Calculated properties

Li2Mn2OSe2 in I4/mmm by r²SCAN → mass density 4.26 g cm⁻³, cohesive energy Ec 3.86 eV per atom
LaFe3P in P4/nmm by PBE → calculated energy gap 0.0 eV
CsBa2Cl5 in I4/mcm by r²SCAN+rVV10 → mass density 3.76 g cm⁻³, cohesive energy Ec 4.29 eV per atom
β-KBH4 by r²SCAN → reaction energy for H2 evolution 1.23 eV per molecule, mass loss as H2 in the first decomposition step 5.61 %
FeBr3 in R-3, double counting: following, kelvin: 600 by PBEsol+DMFT at 600 K → relative spectral weight of the magnetic ions at the poorer edge of that gap 22 %
Mn7SiO12 in P42/nmc by HSE06 → volume 10 Å³ per atom; vs experiment: Mn7SiO12 (I41/acd): volume = 10.19 Å³/atom (diffraction)
Na2NiFeO4 in I-4 by r²SCAN+U → volume 13 Å³ per atom
ZrReB in Pmma by r²SCAN → compression modulus 236 GPa
Li2Mn4CdP4 in Pmm2 by r²SCAN → formation energy -0.6 eV per atom
BaCa2TiO5 in I4/mcm by r²SCAN+U → calculated energy gap 3.0 eV
CsAgZrTe3 in Cmcm by PBE → net magnetization 0.0 μ_B/atom
monoclinic La2NiMnO6 by r²SCAN+U → net magnetization 0.5 μ_B/atom; vs experiment: saturation moment per atom = 0.496 μB (double perovskite, ceramic, low temperature)
Li2IBr in R-3m by diffusion Monte Carlo on cohesion (with LDA's fixed nodes, against r²SCAN) → DMC correction to E_coh 0.11 eV per atom
CsUO3Cl in P2_1/m by HSE06 → calculated lowest direct bandgap 3.79 eV
BaOsO3 in Pm-3m by r²SCAN → largest local moment 0.88 μ_B, net magnetization 0.33 T, abs((N_↑ − N_↓)/(N_↑ + N_↓)) at EF 28 %
NaSiBO4 in P6_3 by r²SCAN → net magnetization 0.0 μ_B/atom
Mn2O3(OH) in P21/m by r²SCAN+U → formation energy -1.7 eV per atom
V2CrSi in P4_2/mmc by PBE → calculated energy gap 0.0 eV
Rb3CrO4 in P2_1 by r²SCAN+U (remark: the magnetic order is undecided) → net magnetization 0.1 μ_B/atom
Ba2La6O11 in P-3m1 by HSE06 → calculated lowest direct bandgap 4.79 eV
MnHfF6 in Fm-3m by r²SCAN → largest local moment 4.26 μ_B, net magnetization 0.00 T, min(E_non-FM) − EFM -1 meV per magnetic atom
NaCdPb2 in P4/mmm by r²SCAN → formation energy -0.1 eV per atom
PdTe2 in P-3m1 by r²SCAN → calculated energy gap 0.0 eV; vs experiment: band gap = 0 eV (a metal, no gap)
U2Ti in P6/mmm by PBE → net magnetization 0.0 μ_B/atom
Rb2NaCuCl4 in Fddd by PBE → volume 31 Å³ per atom
CsNaPbO3 in C2/c by r²SCAN+rVV10 → volume 18 Å³ per atom
PbCeCl6 in P-31c by HSE06 → calculated energy gap 2.2 eV
PaAg2 in R-3m by r²SCAN+rVV10 → formation energy 0.1 eV per atom
RbZnSb in P6_3/mmc by HSE06 → calculated lowest direct bandgap 1.27 eV
BaSrTh2O6 in P2_1/m, compare: mixture by PBE against the same mixture → formation energy from competing phases (GGA-PBE) 35 meV/atom
ZnVO2 in R-3m by r²SCAN → volume 10 Å³ per atom
BiAlO3 in Cm by an optimally tuned hybrid with spin-orbit coupling → calculated energy gap 3.2 eV